Simulation summary

- magnesium gallium tin nitride MgGa$_2$SnN$_4$ (space group Pc): r²SCANh calculated E$_g$ (direct) 2.50 eV, calculated E$_{gap}$ with SO coupling 2.50 eV, ρ$_{calc}$ 5.64 g/cm^3, formation energy with respect to competing phases 14 meV atom⁻¹
- rhombohedral BiAlO3 (space group R3c): rev-vdW-DF2 ρ$_{calc}$ 8.44 g/cm^3, formation energy with respect to competing phases 25 meV atom⁻¹ [experiment: density 8.201 g/cm³ (perovskite, from unit-cell volume)]
- tetragonal Mn2B (space group I4/mcm), (321) surface: r²SCAN specific surface energy 2.71 J/m²
- silver mercury chloride AgHg$_3$Cl$_8$ (space group P-1), bands: r2scan: r²SCAN frontier d-electron bandwidth W 0.47 eV, largest transfer integral within the frontier d-band manifold 0.059 eV, energy spread of the frontier d-orbital levels 0.00 eV
- cubic NiO: r²SCAN weighted surface energy γ̄ (Wulff shape) 1.131 J/m², flatness of the minimum-surface-energy crystal shape 1, elongation of the equilibrium crystal shape 1, formation energy E$_f$ of 5 nm NPs -1.073 eV per atom
- HgCdPI (space group Pmma): r²SCAN+rVV10 volume 31.2 Å³/atom
- 4H-SiC (space group P63mc): r²SCAN net magnetization 0.00 μB per atom
- In-Bi compound InBi (space group P4/nmm): HSE06 calculated band gap E$_g$ 0.00 eV
- Ag$_3$Sn$_2$Si$_3$P$_6$ (space group I-43m): r²SCAN+rVV10 G 40 GPa, Young's modulus of elasticity 103 GPa
- copper beryllium tin telluride Cu$_2$BeSnTe$_4$ (space group I-4): r²SCAN+rVV10 E$_f$ -0.23 eV per atom
- Nb-W compound NbW (space group Cmmm), (111) surface: r²SCAN+rVV10 work function Φ 4.70 eV
- scandium manganese germanide ScMnGe$_2$ (space group Pbam): r²SCAN calculated band gap E$_g$ 0.00 eV
- erbium nickel oxide ErNiO$_3$ (space group P2$_1$/c): r²SCAN+U volume 10.4 Å³/atom [experiment: volume 10.52 Å³/atom (diffraction)]
- PrY15Mo16O48 (space group Cm): r²SCAN+U K$_0$ 186 GPa
- dysprosium platinum silicide Dy$_2$Pt$_3$Si$_5$ (space group Ibam): r²SCAN (remark: 4f moments left out) net magnetization 0.00 μB per atom
- Ga$_3$SiCN$_3$ (space group Pm), antimony-for-silicon substitution: the study of a defect (r²SCAN, against HSE06's band edges, with one trapped carrier's self-interaction removed) ΔH$_f$ of the defect at E$_F$ = E$_{VBM}$ + E$_g$/2 in its most favorable growth limit 3.34 eV
- magnesium vanadium nitride Mg$_2$VN$_3$ (space group Cmc2$_1$): r²SCAN G 58 GPa, Young's modulus of elasticity 153 GPa
- chalcopyrite ZnSiAs$_2$ (space group I-42d): r²SCAN+D4 K$_0$ 79 GPa
- zirconium cobalt arsenide Zr$_6$CoAs$_2$ (space group P-62m): RPBE adsorption energy of atomic hydrogen at the GGA-RPBE level -1.14 eV
- PmCd2Sn (space group P4/mmm), (113) surface: r²SCAN specific surface energy 0.81 J/m²
- Hg6Tl (space group R-3): r²SCAN+rVV10 ρ$_{calc}$ 12.97 g/cm^3, formation energy with respect to competing phases 0 meV atom⁻¹, cohesive energy 1.00 eV per atom, density of states at the Fermi energy 0.18 per eV per atom
- Tb2NiMnO6 (space group P21/c): r²SCAN+U E$_f$ -2.89 eV per atom
- silver copper chloride Ag$_3$CuCl$_4$ (space group Pmn2$_1$): r²SCAN E$_f$ -0.59 eV per atom
- strontium aluminum germanide Sr$_2$AlGe$_3$ (space group Pnma), (100) surface: r²SCAN work function Φ 2.98 eV